{"compound": "α-ZnP2", "space_group": "P43212, tetragonal", "system": "under uniaxial strain of -0.75% in the [001] direction", "method": "DFT (PBEsol)", "volume per atom [Å^3/atom]": 19, "lab value": "unstrained ZnP2 (P41212): volume = 19.99 Å³/atom (diffraction)"}